DFT results

PtPd2NiSi4 in Pm, no. 6, (001)-plane biaxial strain: -1.6% by DFT (PBE) -> volume per atom 14.2 A^3/atom
InGaS3 in R32, -0.8% biaxial strain in the (0001) plane by DFT (PBEsol) -> unit cell dimension a 6.314 Å, c 17.15 Å, density ρ 4.725 g/cc, mean nearest-neighbor separation 2.464 Å, smallest first-neighbour distance of gallium 2.410 Å, longest Ga–X distance (X = first-shell neighbor) 2.525 Å
PtSiCSn in P3m1, no. 156, at a pressure of 9 GPa by DFT (PBE) -> unit cell dimension a 3.212 Å, c 13.93 Å, density ρ 9.448 g/cc, mean nearest-neighbor separation 2.114 Å, smallest first-neighbour distance of tin 2.080 Å, longest Sn–X distance (X = first-shell neighbor) 2.727 Å
Ge2SiN4 in Pm, no. 6 by hybrid DFT (HSE06) -> calculated smallest direct gap 4.760 eV
CuTlF4 in R-3m, no. 166 by SevenNet-l3i5 (machine-learned potential) -> min. optical phonon freq. at Γ (imag. as negative) -83.55 cm-1
Cr2Ni6As3 in Pmmn, no. 59 by DFT (PBE) -> formation enthalpy -0.15 eV per atom
4H-Ge in P63/mmc, +3% biaxial strain in the (10-10) plane, other dimensions held by DFT (PBEsol) (remark: doubtful: the k-mesh, or the interpolation on it, may be too coarse) -> min. optical phonon freq. at Γ (imag. as negative) 47.51 cm-1
Na2Mg2CS in P4mm, no. 99 by PET-MAD-S 1.6 (machine-learned potential) -> formation enthalpy -0.38 eV per atom
ordered PdNiSi0.5Ge1.5 in Pm, no. 6, (001)-plane biaxial strain: -3% by DFT (PBEsol) -> electronic density of states near the Fermi level (within about 0.2 eV) 0.348 states/eV per atom, strain energy E_s 17.67 meV/atom, direction-averaged in-plane stress σ_ip (positive for tension) -6.590 GPa
SnPtSe4 in P2/m, no. 10, (100)-plane biaxial strain: +0.5% by r2SCAN+D3(BJ) -> unit cell dimension a 5.717 Å, lattice constant b 3.800 Å, c 6.550 Å, density ρ 7.350 g/cc, mean nearest-neighbor separation 2.556 Å, smallest first-neighbour distance of tin 2.680 Å
Mo2TiN3 in P-6m2, no. 187 by DFT (PBEsol) -> min. optical phonon freq. at Γ (imag. as negative) 156.3 cm-1
MgSiPAs in R3m, no. 160, (0001)-plane biaxial strain: -3% by AM05 -> calculated bandgap 0.00 eV
Ga3SbS4 in I4/mmm, no. 139 by MACE-MPA-0 (machine-learned potential) -> volume per atom 21.1 A^3/atom
spinel cobalt rhodium oxide by PBEsol+U (remark: doubtful) -> harmonic mean of the directional hole effective masses 2.821 m_0
ordered Sc0.8In0.2N in R-3m, no. 166, (0001)-plane biaxial strain: -2% by DFT (PBE) -> harmonic mean of the directional hole effective masses 0.396 m_0, direction-averaged in-plane stress σ_ip (positive for tension) -9.684 GPa
AlIn2GaO6 in R3 by DFT (PBEsol) -> calculated bandgap 2.12 eV
Al2NP in R3m, no. 160, (0001)-plane biaxial strain: +1.2% by DFT (PBEsol) -> min. optical phonon freq. at Γ (imag. as negative) 148.4 cm-1
ordered ScIn0.5Al0.5O3 in P-6m2, no. 187, at a pressure of 16 GPa by GW (G0W0 from PBEsol) -> calculated bandgap 4.68 eV
Cu2NiSn in F-43m by MACE-MPA-0 (machine-learned potential) -> single-crystal elastic constant C11 117.6 GPa, single-crystal elastic constant C12 127.0 GPa, single-crystal elastic constant C44 69.04 GPa
manganese aluminum in Pm-3m, no. 221, applied [110]–[001] shear of +1.5% by DFT-LDA -> electronic density of states near the Fermi level (within about 0.2 eV) 1.059 states/eV per atom, average band velocity magnitude at E_F 2.722 10⁵ m/s, DOS spin polarization near E_F -81.45 %, largest local spin magnetic moment μ_spin 1.690 Bohr magnetons, strain energy E_s 1.082 meV/atom, shear stress 1.900 GPa; vs experiment: unstrained MnAl (τ, P4/mmm): ordered moment = 1.94 μB (for Mn)
MgZn2O3 in Imm2, no. 44, at a pressure of 5 GPa by DFT (r2SCAN) -> effective mass of electrons 0.27 m_0
Nb3W3PtAl in R3 by revPBE -> formation enthalpy -0.16 eV per atom
SiIn in Fm-3m, no. 225 by PET-MAD-S 1.6 (machine-learned potential) -> total energy with respect to the I-4m2 structure 14.56 meV/atom
zinc-blende indium(III) arsenide in F-43m, no. 216, -0.75% uniaxial strain parallel to [111] by GFN1-xTB (tight binding) -> volume per atom 28.1 A^3/atom; vs experiment: unstrained InAs (F-43m): volume = 27.79 Å³/atom (diffraction)